Task: estimate the HSE06@PBE result for TaIrO4 (space group P21/c).
Answer: calculated lowest direct bandgap 2.059 eV

Task: estimate the HSE06@PBE result for Sr3HfZr2O9 (space group P4/mmm, #123).
Answer: calculated lowest direct bandgap 5.628 eV

Q: What does GW (G0W0@PBE) give for Janus SnSSe (under biaxial strain of -0.5% in the (0001) plane)?
A: The calculated lowest direct bandgap is 1.949 eV.

Q: What does GW (G0W0@PBE) give for rutile MgF2 (space group P42/mnm) (+2% biaxial strain in the (001) plane)?
A: The calculated lowest direct bandgap is 10.99 eV.
As measured, unstrained MgF2 (P42/mnm) has a band gap of 12.2 eV.

Task: estimate the PBE0@PBE result for SnZnO2 (space group P4mm, #99).
Answer: calculated lowest direct bandgap 3.143 eV

Task: estimate the DFT (r2SCAN) result for 4H-SiC (space group P63mc) (+1% biaxial strain in the (11-20) plane).
Answer: calculated lowest direct bandgap 3.686 eV
In experiments on unstrained SiC (3C, F-43m), the smallest direct gap is 6.0 eV (298 K).

Q: What does DFT (PBEsol) give for Ga7Te10 (space group R32, #155) (+2.4% strain along the [1-100] axis, no transverse cell relaxation)?
A: The calculated lowest direct bandgap is 0.850 eV.

Task: estimate the r2SCAN+rVV10 result for Lu2TaNbO8 (space group Immm, #71).
Answer: calculated lowest direct bandgap 2.800 eV

Task: estimate the hybrid DFT (HSE06) result for CdHgS2 (space group P-4m2) (-2.25% biaxial strain in the (001) plane, other dimensions held).
Answer: calculated lowest direct bandgap 1.002 eV

Task: estimate the HSE06@PBE result for Ba3ZrSn2O9 (space group Pmmm, #47) (same cell size and shape as Pb3ZrSn2O9).
Answer: calculated lowest direct bandgap 3.780 eV

Task: estimate the HSE06@PBE result for LiI (space group P63/mmc).
Answer: calculated lowest direct bandgap 5.196 eV
In experiments on LiI (NaCl structure, Fm-3m), the band gap is 6.1 eV.

Task: estimate the HSE06@PBE result for ZrSnGe4Si2O16 (space group Cm, #8) ([001] axis strained uniaxially by -2.4%).
Answer: calculated lowest direct bandgap 4.137 eV

Task: estimate the DFT (r2SCAN) result for CsGeIBr2 (space group P4/mmm, #123).
Answer: calculated lowest direct bandgap 0.551 eV

Q: What does HSE06@PBE give for MgZnF4 (space group Cmmm, #65) ([010] axis strained uniaxially by -1.6%)?
A: The calculated lowest direct bandgap is 7.825 eV.

Task: estimate the optB88-vdW result for a free-standing 2D crystal of ZrSSe (in-plane εxx = εyy = +3%).
Answer: calculated lowest direct bandgap 1.304 eV

Q: What does HSE06@PBE give for SnCdS2 (space group R-3m) (on the lattice of PbCdS2)?
A: The calculated lowest direct bandgap is 1.206 eV.

Task: estimate the HSE06@PBE result for Mo4SSe7 (space group Pm) (-1.5% biaxial strain in the (001) plane).
Answer: calculated lowest direct bandgap 1.443 eV

Task: estimate the GW (G0W0@PBE) result for AlGaN2 (space group P-6m2).
Answer: calculated lowest direct bandgap 3.067 eV

Task: estimate the DFT (LDA) result for Y2Se3 (space group R-3m, #166).
Answer: calculated lowest direct bandgap 2.043 eV

Q: What does MS2 give for B1 BaSe?
A: The calculated lowest direct bandgap is 2.497 eV.
In experiments on it, the smallest direct gap is 3.66 eV (NaCl type, single crystal, 2 K, direct gap at X point).

Task: estimate the DFT (PBE) result for ZrTiO4 (space group Cmmm, #65).
Answer: calculated lowest direct bandgap 2.231 eV
Measurements on ZrTiO4 (alloy, Pbcn) find a band gap of 3.65 eV (diffuse reflectance at room temperature).

Task: estimate the DFT (PBEsol) result for PbSb2O6 (space group R-3m, #166) (at 1.5 GPa).
Answer: calculated lowest direct bandgap 2.277 eV

Task: estimate the r2SCAN+D3(BJ) result for a sheet of SnS2.
Answer: calculated lowest direct bandgap 2.224 eV

Q: What does rSCAN give for K2LiGaH6 (space group Fm-3m, #225) (at 3 GPa)?
A: The calculated lowest direct bandgap is 2.218 eV.